DFT results

PtAg2Cu3 (R3m), (11-20) surface, 6.8 Å film
functional: r²SCAN
vacuum work function: 4.42 eV

Pd<sub>5</sub>CuBa<sub>2</sub>O<sub>8</sub> (P-4m2, No. 115)
functional: GGA-PBEsol
E<sub>form</sub>: -1.10 eV atom⁻¹

scandium orthovanadate (ScVO<sub>4</sub>) (P2/c, No. 13), neutral vanadium-on-Sc antisite, supercell of 48 atoms
functional: BLYP
remark: doubtful
calculated max. energy gap near E<sub>F</sub>: 1.455 eV
experiment: undoped ScVO4 (I41/amd): optical gap = 3.49 eV (77 K, lowest band of the luminescence excitation spectrum)

Zr<sub>5</sub>C<sub>4</sub>N (C2/m, No. 12), neutral vacant Zr site (site 1 of 3), supercell of 30 atoms
functional: GGA-PBEsol
remark: doubtful: it relaxed to a cell whose proportions differ from the given one's by over 8%
DOS within ~0.4 eV of E<sub>F</sub>: 0.352 states/eV per atom